Within DFT (r2SCAN), Sr12Si3GeO4 (Pm) is found to have a volume per atom of 25.8 Å³/atom.
Cd7S5SeTe (R3m) (at 4.5 GPa) was studied in MACE-MPA-0 (machine-learned potential), where its volume per atom equals 21.0 Å³/atom.
Within DFT (r2SCAN), LiYbSe2 (R-3m) is found to have a volume per atom of 22.2 Å³/atom.
Within WC, PbCO3 (lead(II) carbonate) (R32) is found to have a volume per atom of 14.8 Å³/atom. Experimentally, PbCO3 (Pnma) has a volume of 13.50 Å³/atom (diffraction).
Within PBEsol+D3(BJ), O (oxygen) (C2/m) is found to have a volume per atom of 11.2 Å³/atom.
Within PBEsol+D3(BJ), C10H6Cl2N2S2 (P-1) (at 1 GPa) is found to have a volume per atom of 10.9 Å³/atom. As measured, C10H6Cl2N2S2 (P-1) at ambient pressure has a volume of 12.72 Å³/atom (153 K, diffraction).
NbW3Se7Te (P3m1) was studied in GFN1-xTB (tight binding), where its volume per atom equals 18.6 Å³/atom.
La2Pd3CuAl4 (P-4m2) was studied in DFT (PBEsol), where its volume per atom equals 19.1 Å³/atom.
Within DFT (r2SCAN), BaSnF6 (barium hexafluorostannate) (Fm-3m) (+0.8% (111) biaxial strain) is found to have a volume per atom of 23.7 Å³/atom.
Within DFT (r2SCAN), Ta5Ga3 (I4/mcm) (-0.8% (110) biaxial strain) is found to have a volume per atom of 16.4 Å³/atom.
Within DFT (PBEsol), 2H-CuGaO2 (P63/mmc) is found to have a volume per atom of 10.9 Å³/atom. Experimentally, CuGaO2 (R-3m) has a volume of 11.32 Å³/atom (diffraction).
Within DFT (r2SCAN), Ce2Co2SiGeH2 (P4mm) is found to have a volume per atom of 14.4 Å³/atom.
Within PET-OMat-S (machine-learned potential), Ta2Nb2SiC2 (R3m) (+1.2% (0001) biaxial strain) is found to have a volume per atom of 14.3 Å³/atom.
PbTiTeO6 (P-6c2) was studied in MACE-MPA-0 (machine-learned potential), where its volume per atom equals 14.7 Å³/atom.
alpha-NbPd3 (-1.2% (001) biaxial strain) was studied in SCAN, where its volume per atom equals 14.9 Å³/atom. Measurements on unstrained NbPd3 (I4/mmm) find a volume of 15.01 Å³/atom (diffraction).
carbon dioxide phase III was studied in HSE06+D3, where its volume per atom equals 15.2 Å³/atom. Measurements on CO2 (Pa-3) find a volume of 14.82 Å³/atom (150 K, diffraction).